Calculated properties

DFT-HSE06 predicts that Pb2ZnN2 (I4/mmm) (at 2.5 GPa) has a calculated electronic band gap of 0.00 eV. DFT-PBE gives vanadium(IV) selenide (VSe2) (P-3m1) (remark: doubtful) an average vF of 3.492 10⁵ m/s. rev-vdW-DF2 gives TiPtS4 (P2/m) an atomic volume of 18.9 A^3/atom. GLLB-SC gives MgZn2O3 (P3m1) ((0001) biaxial strain, ε = +3%) a harmonic mean of the directional hole effective masses of 1.132 m_e. DFT (LDA) gives ThCr2Si2-type BaCo2As2 (I4/mmm) (spins ferromagnetic) a calculated electronic band gap of 0.00 eV. Measurements on BaCo2As2 (I4/mmm) find a band gap of 0 eV (metallic, no gap). GW (G₀W₀@PBE) gives PbAl2HfO6 (P4/mmm) a calculated electronic band gap of 3.33 eV. HSE06@PBE gives Sn2Ge3SiN8 (Cm) ((001) biaxial strain, ε = +1%) a calculated electronic band gap of 2.22 eV. DFT (LDA) predicts that OsSbS (P2_1/c) (ε_[100] = +4.5%, uniaxial) has a me* of 0.69 m_e. vdW-DF-C09 predicts that HgGaSeTe (P4/mmm) (remark: doubtful: it includes the strain energy of another functional's geometry) has an enthalpy of formation of -0.25 eV per atom. PET-OMat-S (machine-learned potential) gives W3MoSe5Te3 (P3m1) (remark: doubtful: it includes the strain energy of another functional's geometry) an enthalpy of formation of -0.38 eV per atom. PET-MAD-S 1.6 (machine-learned potential) predicts that Pt2GeSi (Pmc2_1) (ε_[001] = +1.2%, uniaxial) has an atomic volume of 15.8 A^3/atom. PET-OMAD-S (machine-learned potential) gives ZnSc2O4 spinel ((001) biaxial strain, ε = -1%) an atomic volume of 11.6 A^3/atom. PET-MAD-S 1.6 (machine-learned potential) gives half-Heusler HfPtGe (F-43m) an atomic volume of 19.1 A^3/atom. DFT-r2SCAN predicts that HfWO5 (Pm) (remark: doubtful: it includes the strain energy of another functional's geometry) has an enthalpy of formation of -2.86 eV per atom. DFT (LDA) gives NaNbO3 (R3m) (+2.4% biaxial strain in the (11-20) plane) a calculated electronic band gap of 2.37 eV. When unstrained NaNbO3 (Pbcm) is measured, the band gap is 3.4 eV (photoconductivity). DFT-PBEsol predicts that RuCo3NiSi10 (Cm) (-1% uniaxial strain along [010]) has an atomic volume of 13.0 A^3/atom.